DFT results

Within SevenNet-l3i5 (machine-learned potential), CdCu2O4Zn [P4/mmm, #123] is found to have an elastic constant C44 of 57.68 GPa, a Poisson's ratio (Hill average) of 0.364, a longitudinal speed of sound in a polycrystal of 5.613 km/s, a transverse speed of sound in a polycrystal of 2.595 km/s and an elastic Debye temperature of 393.5 K.

Within SevenNet-0 (machine-learned potential), GeTe2Zn [R-3m, #166] is found to have an elastic constant C44 of 19.74 GPa.

MnFe2Ni [P4mm] was studied in PET-OMat-S (machine-learned potential), where its elastic constant C44 equals 139.4 GPa, its Poisson's ratio (Hill average) equals 0.116, its longitudinal speed of sound in a polycrystal equals 4.927 km/s, its transverse speed of sound in a polycrystal equals 3.248 km/s and its elastic Debye temperature equals 479.2 K.

CrFe2Co2Ni7 [P-4m2] was studied in MACE-MPA-0 (machine-learned potential), where its elastic constant C44 equals 136.2 GPa, its Poisson's ratio (Hill average) equals 0.275, its longitudinal speed of sound in a polycrystal equals 6.368 km/s, its transverse speed of sound in a polycrystal equals 3.549 km/s and its elastic Debye temperature equals 526.1 K.

Ba2O6PbZr [P4/mmm, #123] was studied in SevenNet-0 (machine-learned potential), where its elastic constant C44 equals 63.63 GPa.

Within MACE-MPA-0 (machine-learned potential), AsClNi3Y2 [R3m, #160] is found to have an elastic constant C44 of 11.20 GPa.

Pd6ZnBBi [P-6] was studied in SevenNet-l3i5 (machine-learned potential), where its elastic constant C44 equals 46.73 GPa and its Poisson's ratio (Hill average) equals 0.449.

Within PBEsol, In3NP2 [P3m1] is found to have an elastic constant C44 of 28.02 GPa, a Poisson's ratio (Hill average) of 0.323, a Vickers hardness (empirical estimate) of 4.677 GPa, a longitudinal speed of sound in a polycrystal of 4.721 km/s, a transverse speed of sound in a polycrystal of 2.415 km/s and an elastic Debye temperature of 287.9 K.

K2Na3I5 [I4/mmm] was studied in PET-MAD-S 1.6 (machine-learned potential), where its elastic constant C44 equals 6.28 GPa, its Poisson's ratio (Hill average) equals 0.256, its longitudinal speed of sound in a polycrystal equals 2.800 km/s, its transverse speed of sound in a polycrystal equals 1.604 km/s and its elastic Debye temperature equals 158.1 K.

Bi2Pd3Se2 [R-3m, #166] was studied in SevenNet-l3i5 (machine-learned potential), where its elastic constant C44 equals 19.36 GPa, its Poisson's ratio (Hill average) equals 0.370, its longitudinal speed of sound in a polycrystal equals 3.119 km/s, its transverse speed of sound in a polycrystal equals 1.419 km/s and its elastic Debye temperature equals 170.6 K. As measured, Bi2Pd3Se2 (C2/m) has a Debye temperature of 150 K (polycrystal, calorimetric, relaxation calorimetry).

Hg8SSe4Te3 [P3m1, #156] was studied in Stillinger-Weber (force field), where its elastic constant C44 equals 15.46 GPa, its Poisson's ratio (Hill average) equals 0.347, its longitudinal speed of sound in a polycrystal equals 2.935 km/s, its transverse speed of sound in a polycrystal equals 1.422 km/s and its elastic Debye temperature equals 153.6 K.

CoCu [R-3m, #166] was studied in EAM (force field), where its elastic constant C44 equals 51.60 GPa, its Poisson's ratio (Hill average) equals 0.310, its longitudinal speed of sound in a polycrystal equals 4.997 km/s, its transverse speed of sound in a polycrystal equals 2.623 km/s and its elastic Debye temperature equals 387.6 K.